Simulation summary

O4VZr (space group Cmmm) by r2SCAN+U -> volume 11 Å3/atom
SrCuH3 (space group Pm-3m) by DFT (r2SCAN) -> formation energy from the elements -0.4 eV per atom
N3U2V (space group Immm) by DFT (r2SCAN) (remark: the magnetic order is undecided) -> net magnetization 0.0 μ_B/atom
CrMo3SnV5 (space group Cm) by DFT-PBE -> formation energy from the elements -0.1 eV per atom
NiAs-type lanthanum monoiodide by r2SCAN+rVV10 -> formation energy from the elements -1.2 eV per atom
chalcopyrite magnesium silicon nitride by DFT (r2SCAN) -> mass density 3.16 g/cc, cohesive energy per atom 5.33 eV per atom; vs measured: MgSiN2 (Pna21): density = 3140 kg/m³, or 3.14 g/cm³ (ceramic, 300 K)
KCu3O4 (space group P4/mmm) by hybrid DFT (HSE06) -> volume 15 Å3/atom
Pa2NTe2 (space group P-3m1) by vdW-DF-cx -> volume 25 Å3/atom
AlLa2MnO6 (space group C2/m) by r2SCAN+U -> maximum atomic magnetic moment μ_max 3.30 μ_B, magnetization 0.00 T, min(E_non-FM) − E_FM -4 meV per magnetic atom
diborane (space group P2_1/c) by r2SCAN+D4 -> volume 9 Å3/atom; vs measured: volume = 9.92 Å³/atom (diffraction)
thallium antimony sulfide (space group R-3m) by r2SCAN+rVV10 -> computed electronic band gap 0.2 eV; vs measured: TlSbS2 (P-1): band gap = 1.67 eV (direct)
AgGa2NaO4 (space group I-4) by r2SCANh -> formation energy from the elements -1.7 eV per atom